{"compound": "Li₆LaYSb₄", "space_group": "#10", "method": "SevenNet-0+D3(BJ) (machine-learned potential)", "enthalpy of formation [eV per atom]": -0.90}
{"compound": "InGaPAs", "space_group": "#25", "method": "PET-OMat-S (machine-learned potential)", "enthalpy of formation [eV per atom]": -0.28}
{"compound": "AgAl₃", "space_group": "#123", "method": "PBE", "near-Fermi-level density of states (DOS, window half-width ≈ 0.2 eV) [states/eV per atom]": 0.363}
{"compound": "Ba2SrTi3O9", "space_group": "P4/mmm", "method": "PBEsol", "cell volume per atom [Å3/atom]": 12.4}
{"compound": "CaMgTe₂Se₈", "space_group": "#82", "system": "at 4 GPa", "method": "PBEsol", "near-Fermi-level density of states (DOS, window half-width ≈ 0.4 eV) [states/eV per atom]": 0.430}
{"compound": "BaRbFe₄As₄", "space_group": "#65", "method": "SevenNet-l3i5 (machine-learned potential)", "incompressibility [GPa]": 61}
{"compound": "HfTi₃O₈", "space_group": "#8", "system": "+3.6% biaxial strain in the (001) plane", "method": "LDA", "theoretical smallest direct gap [eV]": 2.374}
{"compound": "In3GaAs4", "space_group": "R3m", "method": "PET-OMat-S (machine-learned potential)", "enthalpy of formation [eV per atom]": -0.24}
{"compound": "Hg2Zn5S6Se", "space_group": "R3m", "system": "-2.25% biaxial strain in the (0001) plane, other dimensions held", "method": "PBE", "mean NN distance [Å]": 2.368, "shortest Hg–neighbor distance in the first coordination shell [Å]": 2.501, "maximum distance from Hg to its first-shell neighbors [Å]": 2.623}
{"compound": "NaGaTe₂", "space_group": "#140", "method": "PBEsol", "ρ [g/cc]": 5.228, "mean NN distance [Å]": 2.832, "length of lattice vector a [Å]": 8.093, "lattice constant c [Å]": 6.749, "⟨d⟩ from the Ga site to its 4 NNs [Å]": 2.651, "observed": "a = 8.22 Å"}
{"compound": "Sb2O3", "space_group": "Fd-3m", "method": "LDA", "effective mass of electrons [mₑ]": 0.67}
{"compound": "SrGaSn", "space_group": "P63/mmc", "method": "PBEsol", "enthalpy of formation [eV per atom]": -0.59}
{"compound": "InB₄Sb₅", "space_group": "#160", "method": "rev-vdW-DF2", "remark": "doubtful", "near-Fermi-level density of states (DOS, window half-width ≈ 0.2 eV) [states/eV per atom]": 0.253}
{"compound": "BiSbI", "space_group": "Cm", "method": "r²SCAN+D3(BJ)", "remark": "doubtful: it includes the strain energy of another functional's geometry", "enthalpy of formation [eV per atom]": -0.24}
{"compound": "LiAg₃Cl₄", "space_group": "#215", "system": "-3% biaxial strain in the (001) plane", "method": "PBE", "theoretical smallest direct gap [eV]": 1.926}
{"compound": "AlBSb₂", "space_group": "#187", "method": "rVV10", "cell volume per atom [Å3/atom]": 29.9}